Simulation summary

Crystal	Symmetry	Case	Method	Cell volume per atom [Å3/atom]	observed
rhombohedral NaInSeTe	No. 160	-	SG4	34.9	-
hexagonal LaTeF	No. 194	-	AM05	23.7	-
LiYSSe	R3m	-	r²SCAN	21.7	-
orthorhombic MoNAs	No. 36	-	HISS	12.2	-
tetragonal LiO	No. 136	under 5 GPa	HSE06	8.9	LiO (P63/mmc) at ambient pressure: volume = 8.37 Å³/atom (diffraction)
trigonal Ta3Zr3CN2	No. 156	-	r²SCAN	14.9	-
Ag3AlIn2Te6	C2	-	HSE06	33.0	-
Hg3CdSe2Te2	R3m	-	HSE12	32.1	-
orthorhombic V5Si	No. 65	-	HSE06	12.8	-
TiO	P-62m	-	PET-OMat-S (machine-learned potential)	10.5	TiO (Fm-3m): volume = 9.11 Å³/atom (diffraction)
alpha-Ti	No. 194	uniaxial strain ∥ [0001]: -1%	r²SCAN	17.2	unstrained Ti (P63/mmc): volume = 17.66 Å³/atom (diffraction)
tetragonal LaVO4	No. 88	-	r²SCAN0	13.3	LaVO4 (P21/c): volume = 13.90 Å³/atom (293 K, diffraction)
orthorhombic ordered Sn0.25Ge0.25Si0.5O2	No. 65	-	PET-OMAD-S (machine-learned potential)	9.3	-
tetragonal ordered Mg0.5Cd0.5SiSb2	No. 82	-	AM05	30.1	-
tetragonal ordered Mo0.5W0.5Pt4	No. 83	-	optB86b-vdW	15.3	-
tetragonal WGe2	No. 139	-1% equibiaxial strain in (001)	LDA	14.4	-
tetragonal K2SrSnTe4	No. 121	uniaxial strain ∥ [100]: -1.5%	LDA	32.9	-
tetragonal ordered Sc0.5In0.25Ga0.25N	No. 99	-	r²SCAN	11.4	-
monoclinic NiCu2	No. 12	-	EAM (force field)	11.5	-
monoclinic La2Ag2O5	No. 12	-	r²SCAN	15.2	-
hexagonal AlB2	No. 191	-	LDA	8.3	-
Na2GeMoN4	I-4	-1.6% uniaxial strain along [001]	PET-OMat-S+D3(BJ) (machine-learned potential)	14.0	-
cubic Cd6ZrO8	No. 225	-	r²SCAN	13.8	-
orthorhombic Ca2Au	No. 64	uniaxial strain ∥ [100]: -1%	HSE06	34.6	-
Ta4Co3	P6/mmm	-	PET-OMat-S (machine-learned potential)	14.7	-
tetragonal Sr4ZnAu	No. 123	-	HSE06	40.4	-
ScIr3B2	P6/mmm	-	MACE-MPA-0 (machine-learned potential)	12.9	-
orthorhombic LaZnAl	No. 44	-	SevenNet-0 (machine-learned potential)	23.5	-
orthorhombic W3Mn	No. 65	-	PBEsol	14.6	-
cubic MgRh2Ga	No. 225	-	HSE06	13.8	-
tetragonal ordered Al0.5In0.5O	No. 107	-	LDA	14.7	-
cubic PbTiF6	No. 225	-	r²SCAN	20.2	-